Computed values

* MgNb2O6 [P42/mnm]: SevenNet-0 (machine-learned potential) mean atomic volume 11.9 Å³ per atom; vs measured: MgNb2O6 (Pbcn): volume = 11.31 Å³/atom (diffraction)
* Li3PSeS3 [Amm2]: DFT-PBE (remark: doubtful) directionally averaged hole effective mass (harmonic mean) 1.274 m0
* rhombohedral AlGaMgO4 [R3m], under 9 GPa: vdW-DF-C09 directionally averaged hole effective mass (harmonic mean) 1.028 m0
* monoclinic GeSi7C8 [Pm]: DFT-r2SCAN average of the 4 shortest interatomic distances from the Ge site 1.951 Å
* SnSi7C8 [P3m1]: GFN1-xTB (tight binding) speed of sound (shear waves, polycrystal) 5.853 km/s, θD from elastic constants 855.7 K
* tetragonal Ba8As4OH2 [I4/mmm], uniaxial strain ε = +0.5% along [001]: SevenNet-0 (machine-learned potential) mean atomic volume 32.1 Å³ per atom
* In5SbSe9, 2D sheet, cell parameters taken from Bi5SbSe9: LAK E_vac − E_VBM 5.94 eV
* monoclinic In7GaTe4Se4 [Pm]: PBE0@PBE (remark: doubtful: a single step from semilocal orbitals may not be sound here) calculated band gap 1.26 eV